* PbCaLi2O4 in I-42m: MACE-MPA-0 (machine-learned potential) atomic volume 13.0 A^3/atom
* TiCd in P4/nmm, +2% biaxial strain in the (001) plane: rev-vdW-DF2 atomic volume 19.0 A^3/atom; vs measured: unstrained TiCd (P4/nmm): volume = 18.88 Å³/atom (diffraction)
* antifluorite Li2S in Fm-3m, +1.2% (111) biaxial strain: SevenNet-0 (machine-learned potential) atomic volume 15.9 A^3/atom; vs measured: unstrained Li2S (Fm-3m): volume = 15.62 Å³/atom (diffraction)
* L12 Pd3Cu: PET-OMAD-S (machine-learned potential) atomic volume 13.8 A^3/atom
* rock-salt CaS in Fm-3m, at 2 GPa: PBE+D3(BJ) atomic volume 21.7 A^3/atom; vs measured: CaS (Fm-3m) at ambient pressure: volume = 23.03 Å³/atom (diffraction)
* NiAs-type TiAs: DFT (PBEsol) atomic volume 17.1 A^3/atom
* hcp Lu: DFT (r2SCAN) atomic volume 29.4 A^3/atom; vs measured: volume = 29.69 Å³/atom (diffraction)
* HgSrO2 in R-3m: SevenNet-l3i5 (machine-learned potential) atomic volume 21.1 A^3/atom; vs measured: HgSrO2 (P3221): volume = 20.14 Å³/atom (diffraction)
* Al5WTaTi in P4/mmm: DFT (PBEsol) atomic volume 15.6 A^3/atom
* AlNbC2 in P3m1: PET-OMat-S (machine-learned potential) atomic volume 12.5 A^3/atom
* LaCu2Si2 in I4/mmm: DFT (PBE) atomic volume 17.3 A^3/atom
* zinc-blende GaAs in F-43m, +4.5% biaxial strain in the (001) plane: LAK atomic volume 25.1 A^3/atom; vs measured: unstrained GaAs (F-43m): volume = 22.59 Å³/atom (diffraction)
* zinc-blende AlN: DFT (LDA) atomic volume 10.3 A^3/atom; vs measured: AlN (P63mc): volume = 10.43 Å³/atom (diffraction)
* omega-Ti: EAM (force field) atomic volume 18.1 A^3/atom; vs measured: Ti (P63/mmc): volume = 17.66 Å³/atom (diffraction)
* CdMg2Bi2 in P-3m1: PET-MAD-S 1.6 (machine-learned potential) atomic volume 28.6 A^3/atom
* rock-salt TiC: DFT (PBEsol) atomic volume 9.9 A^3/atom; vs measured: volume = 10.13 Å³/atom (diffraction)
* auricupride (Cu3Au), at 8 GPa: EAM (force field) atomic volume 12.6 A^3/atom; vs measured: Cu3Au (Pm-3m) at ambient pressure: volume = 13.08 Å³/atom (diffraction)
* rock-salt ScSb in Fm-3m: DFT (PBE) atomic volume 25.4 A^3/atom; vs measured: volume = 25.05 Å³/atom (diffraction)
* Li in Im-3m: DFT (PBEsol) atomic volume 20.2 A^3/atom; vs measured: volume = 21.61 Å³/atom (293 K, diffraction)
* TiTaC2 in P4/mmm, (1+1) SL: DFT (PBEsol) atomic volume 10.5 A^3/atom
* D022 VAl3 in I4/mmm: DFT (LDA) atomic volume 13.9 A^3/atom
* ordered Ge0.25Si0.75 in Fmm2, uniaxially strained by -1% along [100]: RPBE atomic volume 22.8 A^3/atom
* PbBa3Se4 in Pm-3m: DFT (PBEsol) atomic volume 33.6 A^3/atom
* rock-salt CdSe: AM05 atomic volume 22.5 A^3/atom; vs measured: CdSe (P63mc): volume = 28.05 Å³/atom (diffraction)
* fcc Ir: DFT (PBE) atomic volume 14.5 A^3/atom; vs measured: volume = 14.15 Å³/atom (diffraction)
* PtHfSi in F-43m, +2.4% (001) biaxial strain: AM05+SOC atomic volume 18.6 A^3/atom; vs measured: unstrained PtHfSi (Pnma): volume = 15.91 Å³/atom (diffraction)
* B2NAs in P-4m2, -1% (001) biaxial strain: DFT (r2SCAN) atomic volume 9.4 A^3/atom
* ordered Ge0.75Si0.25 in P-4m2, +1.5% (001) biaxial strain: DFT (r2SCAN) atomic volume 22.5 A^3/atom
* AgTa3 in Pm-3m: PET-OMat-S (machine-learned potential) atomic volume 18.0 A^3/atom
* VInNAs in P3m1: DFT (LDA) (remark: doubtful) atomic volume 16.3 A^3/atom
* α-MoB2 in P6/mmm, at 10 GPa: DFT (PBEsol) atomic volume 8.4 A^3/atom; vs measured: MoB2 (P6/mmm) at ambient pressure: volume = 8.36 Å³/atom (diffraction)
* zinc-blende ZnSe, -0.8% (001) biaxial strain: Stillinger-Weber (force field) atomic volume 22.6 A^3/atom; vs measured: unstrained ZnSe (F-43m): volume = 22.76 Å³/atom (diffraction)